Simulation summary

| Formula | Symmetry | System | Method | Remark | Result | experiment |
|---|---|---|---|---|---|---|
| SnSiGe2O8 | C2/m, monoclinic | ordered C2/m structure with 33% unlike-atom pairs | PBE | - | formation energy -1.76 eV/atom | - |
| KCdSb | P4/nmm, tetragonal | under biaxial strain of -3% in the (001) plane | r2SCAN | without LO-TO splitting | highest zone-center phonon 155 cm-1 | - |
| In3GaN4 | P3m1 | +2% biaxial strain in the (0001) plane, other dimensions held | PBE | - | mean distance to the nearest neighbour 2.124 Å; shortest distance from N to its first shell of neighbours 1.966 Å; longest distance from N to its first shell of neighbours 2.223 Å | - |
| AlGaMgO4 | R3m, rhombohedral | under 9 GPa pressure | PBEsol | - | electron effective mass 0.32 m_e | - |
| In4Sn | C2/m | -0.75% biaxial strain in the (001) plane | PBE | - | longest distance from In to its first shell of neighbours 3.627 Å; strain normal to the (001) plane 0.405 % | - |
| B6N5P | Cm | - | rev-vdW-DF2 | - | volume 10.8 Å³/atom | - |
| Re2MoO9 | P4/mmm, tetragonal | - | PET-OMat-S (machine-learned potential) | without LO-TO splitting | highest zone-center phonon 747 cm-1 | - |
| bcc iron | Im-3m, cubic | - | EAM (force field) | - | bulk modulus 166 GPa | bulk modulus 173 GPa (bcc) |
| SnGeSi2O8 | P2/m, monoclinic | +2% [010] uniaxial strain | HSE06@PBE | - | theoretical band gap 3.87 eV | - |
| lithium indium oxide | Cmmm, orthorhombic | - | HSE06@PBE | - | theoretical band gap 2.78 eV | LiInO2 (tetragonal, I41/amd): band gap 4.0 eV (powder, UV-vis diffuse reflectance) |
| DyFeNi4 | P-6m2, hexagonal | - | PET-OMat-S (machine-learned potential) | - | formation energy -0.25 eV/atom | - |
| CrTi2VC4 | C2/m, monoclinic | under biaxial strain of +1.6% in the (100) plane | r2SCAN | - | volume 9.5 Å³/atom | - |